MACE-MPA-0 (machine-learned potential) predicts that CuSc2ZrO (P4/mmm) has a volume of 17 Å³/atom.
OFR2 predicts that hexagonal TiPtGe (P-6m2, #187) has a volume of 15 Å³/atom.
OFR2 gives tetragonal In4SnSb (P4mm, #99) a volume of 27 Å³/atom.
r2SCAN+rVV10 predicts that rhombohedral BaPdNiAl (R3m, #160) has a volume of 22 Å³/atom.
LDA predicts that t-HfO2 ([001] axis strained uniaxially by +1.5%) has a volume of 11 Å³/atom. When unstrained HfO2 (P21/c) is measured, the volume is 11.53 Å³/atom (diffraction).
HSEsol predicts that CdMg5S5Se (P3m1) has a volume of 23 Å³/atom.
PBEsol gives K2NiF4-type Rb2ZnF4 (I4/mmm) a volume of 17 Å³/atom.
HSE03 gives cubic Sc6Al2O (Fm-3m, #225) a volume of 19 Å³/atom.
rev-vdW-DF2 predicts that monoclinic In3GaAlP5 (Cm, #8) (pressurized to 4 GPa) has a volume of 23 Å³/atom.
PBEsol predicts that CdO (F-43m) has a volume of 16 Å³/atom. When CdO (Fm-3m) is measured, the volume is 12.95 Å³/atom (diffraction).
HSE06 gives tetragonal TaNiIr2 (I-4m2, #119) a volume of 14 Å³/atom.
MACE-MPA-0 (machine-learned potential) gives tetragonal Rb2AsI5 (I4mm, #107) a volume of 49 Å³/atom.
r2SCAN+D4 gives cubic CaSiF6 (Fm-3m, #225) a volume of 15 Å³/atom.
r2SCAN predicts that Ag5Pb (R32) has a volume of 19 Å³/atom.
EAM (force field) gives hexagonal Ta2NiAl3 (P63/mmc, #194) (remark: doubtful: it relaxed to a cell whose proportions differ from the given one's by over 8%) a volume of 16 Å³/atom.
PBEsol gives tetragonal Fr2AsOClF4 (I4mm, #107) a volume of 24 Å³/atom.
r2SCAN gives SrCaO2 (P4/mmm) (at 2 GPa) a volume of 15 Å³/atom.
PET-MAD-S 1.6 (machine-learned potential) predicts that monoclinic Cu5Sb (C2/m, #12) has a volume of 13 Å³/atom.
vdW-DF3-opt2 gives tetragonal MgCo2P2 (I4/mmm, #139) a volume of 13 Å³/atom.
TM predicts that orthorhombic WCrMo (Fmm2, #42) has a volume of 14 Å³/atom.
rigid-ion Morse (force field) predicts that orthorhombic TiSiO4 (Cmmm, #65) (pressurized to 5 GPa) has a volume of 9 Å³/atom.
LDA gives monoclinic Cu2ZnIn2Se3S2 (Cm, #8) a volume of 22 Å³/atom.
LDA gives tetragonal ordered Cs0.5Rb1.5Te (P-4m2, #115) a volume of 49 Å³/atom.
HSE06 predicts that delafossite CoPdO2 (R-3m, #166) has a volume of 10 Å³/atom.